Mo11K5O31 (Pm, #6); r²SCAN+U; crystal density: 4.85 g cm⁻³; D(EF): 0.09 per eV per atom
Sn2RbIF4 (Amm2, #38); hybrid DFT (HSE06); calculated smallest valence-to-conduction band separation at the same k-point: 3.83 eV; crystal density: 4.33 g cm⁻³
Cs5HoTe4 (I41/amd); DFT (PBE); enthalpy of formation: -1.0 eV atom⁻¹
Si2H6ClF (Cm); r²SCAN+D4; crystal density: 1.31 g cm⁻³; formation energy ΔEcp relative to the most competing phases: 23 meV atom⁻¹
LuSF (P213); DFT (PBE); magnetic moment: 0.0 μB per atom
CuRb2Sb (Cmcm, #63); r²SCAN+rVV10; crystal density: 4.20 g cm⁻³; formation energy ΔEcp relative to the most competing phases: 37 meV atom⁻¹; cohesive energy: 2.52 eV atom⁻¹
GaGeTe (P-3m1); DFT (r2SCAN); r2SCAN electronic dielectric constant: 10.02
AlCsF4 (P-62m, #189); DFT (r2SCAN); enthalpy of formation: -3.7 eV atom⁻¹
Li5KO3 (Pmma, #51); DFT (PBE); magnetic moment: 0.0 μB per atom
Ta2Hf3Ni2O13 (Pm, #6); DFT (PBE); crystal density: 7.13 g cm⁻³; formation energy ΔEcp relative to the most competing phases: 88 meV atom⁻¹; cohesive energy: 6.91 eV atom⁻¹; D(EF): 0.16 per eV per atom
Au2CuMg3Ho3H3 (P-62m, #189); DFT (r2SCAN); enthalpy of formation: -0.5 eV atom⁻¹
IrCoFe2 (Imm2, #44), no spin; r²SCAN+rVV10; atomic volume: 11 Å^3/atom
PbTl2O2 (Cmcm, #63); r²SCAN+rVV10; magnetic moment: 0.0 μB per atom
ZnSr2O2Br2 (P-3m1, #164); HSEsol; atomic volume: 26 Å^3/atom
NiMnAs (P-62m, #189); DFT (PBE); crystal density: 7.85 g cm⁻³; cohesive energy: 4.12 eV atom⁻¹; D(EF): 0.50 per eV per atom
TiNa2S3 (C2/m, #12); r²SCAN+rVV10; magnetic moment: 0.0 μB per atom
RaMnO3 (P63/mmc); r²SCAN+U; crystal density: 7.54 g cm⁻³
CoFeP (Pnma, #62); DFT (r2SCAN); crystal density: 7.50 g cm⁻³; formation energy ΔEcp relative to the most competing phases: -30 meV atom⁻¹; cohesive energy: 4.69 eV atom⁻¹; D(EF): 0.25 per eV per atom
AuAgS (Pnma, #62); r²SCAN+rVV10; enthalpy of formation: -0.1 eV atom⁻¹
Cs3TaTe4 (I-43m); r²SCAN+rVV10; crystal density: 4.84 g cm⁻³; formation energy ΔEcp relative to the most competing phases: 62 meV atom⁻¹; cohesive energy: 3.57 eV atom⁻¹
layered CrLiO2; hybrid DFT (HSE06); calculated energy band gap: 5.0 eV
MnWB (Pnma, #62); DFT (PBE); maximum magnetic moment on an individual atom: 1.42 μB; spontaneous magnetization: 0.55 T; magnitude of the spin polarization at the Fermi level: 23 %; energy of the lowest non-ferromagnetic order relative to the ferromagnetic state: 33 meV per magnetic atom
VBaO3 (P63/mmc, #194); DFT (r2SCAN); maximum magnetic moment on an individual atom: 0.84 μB; spontaneous magnetization: 0.18 T; magnitude of the spin polarization at the Fermi level: 100 %; energy of the lowest non-ferromagnetic order relative to the ferromagnetic state: 33 meV per magnetic atom
MnK2Se2 (Ibam, #72); r²SCAN+rVV10; atomic volume: 29 Å^3/atom [lab value: volume = 30.44 Å³/atom (diffraction)]